Computed values

- CaMg2Bi2 intermetallic (P-3m1, #164): PET-OMAD-S (machine-learned potential) mean atomic volume 29.4 A^3/atom [experiment: volume 29.76 Å³/atom (diffraction)]
- Zn2STe (R3m), +2% biaxial strain in the (10-10) plane: r²SCAN mean atomic volume 24.5 A^3/atom